First-principles data

M-fergusonite lutetium niobate was studied in r2SCAN meta-GGA, where its volume equals 12 Å³ per atom.
Within r2SCAN+rVV10, Sn2HfSe5Te (Cm) (fixed HfPt2Se5Te cell) (remark: doubtful: the gap is so narrow that the bands may be crossed or inverted) is found to have a theoretical smallest direct gap of 0.500 eV.
Within r2SCAN meta-GGA, Na3Br2Cl (Cmcm) is found to have a theoretical band gap of 5.1 eV.
Au4Ca2Ba2As3P (Cm) (under 2 GPa) was studied in PET-MAD-S 1.6 (machine-learned potential), where its lowest optical phonon at the zone centre (negative if imaginary) equals 47.34 cm⁻¹.
PdAuIn2 (Fm-3m) was studied in r2SCAN meta-GGA, where its energy of formation equals -0.3 eV per atom.
Within WC, zinc telluride (P6422) (under biaxial strain of +2.4% in the (11-20) plane) is found to have a volume of 26 Å³ per atom. When unstrained ZnTe (F-43m) is measured, the volume is 28.08 Å³/atom (diffraction).
Within r2SCAN meta-GGA, intermetallic Zr3TaNi2 (Fmm2) is found to have a density of states within about 0.2 eV of the Fermi level of 0.873 states/eV per atom, a Drude plasma energy (mean over directions) of 2.975 eV and a resistivity times mean free path, ρλ (mean over directions) of 16.18 10⁻¹⁶ Ω m².
Within r2SCAN meta-GGA, ordered PbS0.5Se0.5 (I41/amd) (under 2 GPa) (remark: without LO-TO splitting) is found to have a top optical phonon of 185 cm⁻¹.
the gallium aluminum indium arsenide GaAlIn2As4 (P2/m) was studied in r2SCAN meta-GGA, where its density equals 6.106 g/cm³, its mean distance to the nearest neighbour equals 2.660 Å, its lattice constant a equals 6.600 Å, its lattice constant b equals 3.814 Å, its lattice constant c equals 6.777 Å and its β of the conventional cell equals 93.55 °.
intermetallic TaZrWMo (P4mm) was studied in HSE06 hybrid DFT, where its lowest optical phonon at the zone centre (negative if imaginary) equals 101.6 cm⁻¹.
Within r2SCAN meta-GGA, ordered AlP0.2As0.8 (Imm2) is found to have a volume of 22 Å³ per atom.
Li2K2SeTe (P4mm) (+1.2% [110] uniaxial strain) was studied in DFT (PBEsol), where its energy relative to the unstrained cell equals 0.423 meV/atom and its uniaxial stress, positive in tension equals 0.467 GPa.
Within LDA+SOC, Rh3Ir (Pm-3m) (+3% uniaxial strain along [001], other dimensions held) is found to have a theoretical band gap of 0.0 eV.
Within PET-OMat-S (machine-learned potential), intermetallic Ni3Pb (Pm-3m) is found to have an energy of formation of 0.2 eV per atom.
Al4ZrSiO10 (Amm2) was studied in DFT (PBEsol), where its bulk modulus equals 193 GPa.
intermetallic PdAg3 (Pm-3m) was studied in vdW-DF3-opt2 (remark: doubtful), where its density of states within about 0.2 eV of the Fermi level equals 0.267 states/eV per atom.
Within DFT (PBEsol), Sn4Sr4As3P (Cm) is found to have a mean distance from As to its 2 nearest neighbours of 2.507 Å and a mean distance from P to its 2 nearest neighbours of 2.407 Å.
Within r2SCAN+D3(BJ)-ATM, LN-type zinc metatitanate is found to have a lowest optical phonon at the zone centre (negative if imaginary) of 128.9 cm⁻¹, a mean electronic relative permittivity of 5.534, a long-wavelength refractive index (mean over directions) of 2.352 and a birefringence (extraordinary less ordinary index) of -0.141.
double perovskite HoBa2SbO6 (under biaxial strain of -3% in the (001) plane) was studied in DFT (PBEsol) (remark: not the ground state), where its density equals 7.711 g/cm³, its mean distance to the nearest neighbour equals 2.166 Å, its shortest distance from O to its first shell of neighbours equals 1.944 Å, its longest distance from O to its first shell of neighbours equals 2.245 Å and its strain normal to the (001) plane equals 1.786 %.
Within HSE06 hybrid DFT, rhombohedral antimony (R-3m) (under biaxial strain of +3% in the (10-10) plane) is found to have a theoretical band gap of 0.0 eV. When unstrained Sb (amorphous) is measured, the band gap is 0.1 eV.
Within r2SCAN-L, the silver gold selenide Ag3AuSe2 (R32) (remark: doubtful: it includes the strain energy of another functional's geometry) is found to have an energy of formation of -0.1 eV per atom. As measured, Ag3AuSe2 (I4132) has a formation enthalpy of -77 kJ/mol (at 298 K, by galvanic cell measurements).
Within HSEsol, TaPdRhAl (I4/mmm) is found to have a density of states within about 0.4 eV of the Fermi level of 0.290 states/eV per atom, a shear modulus (Hill average) of 119.4 GPa, a Young's modulus (Hill average) of 306.3 GPa, a highest zone-centre vibration of the computed cell of 366.1 cm⁻¹, a Poisson's ratio (Hill average) of 0.283 and a longitudinal speed of sound in a polycrystal of 5.698 km/s.
Within DFT (PBEsol), intermetallic Ti2Ru3Al (P4/mmm) is found to have a lattice constant a of 3.032 Å, a lattice constant c of 9.019 Å, a density of 8.532 g/cm³ and a mean distance to the nearest neighbour of 2.607 Å.
cesium tribromide (R-3m) was studied in r2SCAN meta-GGA, where its lowest optical phonon at the zone centre (negative if imaginary) equals 50.61 cm⁻¹, its mean electronic relative permittivity equals 3.519, its long-wavelength refractive index (mean over directions) equals 1.876 and its birefringence (extraordinary less ordinary index) equals 0.690.
Within SevenNet-l3i5+D3(BJ) (machine-learned potential), the rubidium lithium zinc oxide RbLiZn3O4 (Cm) is found to have a lowest optical phonon at the zone centre (negative if imaginary) of 91.48 cm⁻¹.
Within HSE06 hybrid DFT, intermetallic Ti2Ru3Ni (R-3m) is found to have a density of states within about 0.2 eV of the Fermi level of 0.800 states/eV per atom.
Within DFT (PBEsol), the magnesium zinc cadmium telluride MgZnCd2Te4 (Amm2) (remark: doubtful) is found to have a static permittivity of 11.
intermetallic Ag3Bi (Pmmn) was studied in MACE-MPA-0 (machine-learned potential), where its volume equals 21 Å³ per atom.
HgMgNi4Fe2N2 (I4/mmm) was studied in MACE-MPA-0 (machine-learned potential), where its transverse speed of sound in a polycrystal equals 2.668 km/s and its elastic Debye temperature equals 392.5 K.
ordered Ge0.25Si0.75 (I-42d) (+3% [100] uniaxial strain) was studied in MACE-MPA-0 (machine-learned potential) (remark: without LO-TO splitting), where its top optical phonon equals 393 cm⁻¹. As measured, Ge0.25Si0.75 (diamond-type random alloy, Fd-3m) has a highest zone-centre phonon of 502 cm⁻¹ (film, 300 K, Raman scattering).
Within DD-r2SCANH, Cs2GeClBr5 (I4mm) is found to have a theoretical smallest direct gap of 3.718 eV.
Within r2SCAN meta-GGA, intermetallic NiAl4Pb (P4/mmm) (remark: without LO-TO splitting) is found to have a top optical phonon of 333 cm⁻¹.